{"formula": "Li14Mn2O9", "sg": "P-3", "case": "(0001) biaxial strain, ε = +2%", "xc": "DFT-HSE06", "largest local spin magnetic moment μ_spin [μB]": 4.087, "strain-induced change in total energy [meV atom⁻¹]": 3.255, "average of the two in-plane principal stresses (tension taken as positive) [GPa]": 2.734}
{"formula": "CuMnGaS3", "sg": "P1", "case": "↑↓↑↓ spin order", "xc": "DFT-r2SCAN", "largest local spin magnetic moment μ_spin [μB]": 4.241, "E − E(FM start) [meV per Mn atom]": -5.335}
{"formula": "Y2CoAgO6", "sg": "R-3", "xc": "DFT-HSE06", "remark": "doubtful", "largest local spin magnetic moment μ_spin [μB]": 0.620}
{"formula": "InMnVF6", "sg": "P312", "case": "-3.6% uniaxial strain along [11-20], other dimensions held", "xc": "DFT-HSE06", "largest local spin magnetic moment μ_spin [μB]": 4.641}
{"formula": "BaCu3O4", "sg": "Cmmm", "case": "+0.75% uniaxial strain along [001]", "xc": "r²SCAN-L", "remark": "doubtful", "largest local spin magnetic moment μ_spin [μB]": 0.475}
{"formula": "MoSbF6", "sg": "P-3", "xc": "DFT (LDA)", "remark": "not the ground state", "largest local spin magnetic moment μ_spin [μB]": 2.248}
{"formula": "K2CaMnV2O8", "sg": "P-3m1", "xc": "DFT-PBEsol", "largest local spin magnetic moment μ_spin [μB]": 3.976}
{"formula": "RbCrS2O8", "sg": "P-3", "case": "applied [0001]–[1-100] shear of +3.6%", "xc": "PBEsol+SOC", "largest local spin magnetic moment μ_spin [μB]": 2.769, "largest orbital moment magnitude on any atom [μB]": 0.040}
{"formula": "Sn2CrTe2F2", "sg": "P-4m2", "case": "+3% biaxial strain in the (001) plane", "xc": "DFT-HSE06", "remark": "not the ground state", "largest local spin magnetic moment μ_spin [μB]": 3.863}
{"formula": "MnI3", "sg": "P63/mcm", "case": "up-up-down-down spin configuration", "xc": "DFT (LDA)", "largest local spin magnetic moment μ_spin [μB]": 3.628, "E − E(FM start) [meV per Mn atom]": 18.26}
{"formula": "Li2EuGeS4", "sg": "I-42m", "xc": "DFT-HSE06", "largest local spin magnetic moment μ_spin [μB]": 6.713}
{"formula": "RbCr5S8", "sg": "C2/m", "case": "(001) biaxial strain, ε = +1%", "xc": "AM05", "largest local spin magnetic moment μ_spin [μB]": 3.085}
{"formula": "BaPbMnO4", "sg": "I4mm", "xc": "vdW-DF", "largest local spin magnetic moment μ_spin [μB]": 2.467}
{"formula": "NdSH", "sg": "P4/nmm", "xc": "HSE06+SOC", "largest local spin magnetic moment μ_spin [μB]": 2.794, "largest orbital moment magnitude on any atom [μB]": 2.315}
{"formula": "Sr2CuTeO6", "sg": "I4/m", "xc": "DFT-r2SCAN", "largest local spin magnetic moment μ_spin [μB]": 0.677, "experiment": "ordered moment 0.69 μB (tetragonal double perovskite, powder, for Cu, 1.5 K, neutron diffraction)"}
{"formula": "Ba4ZrSn2RuO12", "sg": "R-3m", "xc": "mBJ", "largest local spin magnetic moment μ_spin [μB]": 1.510}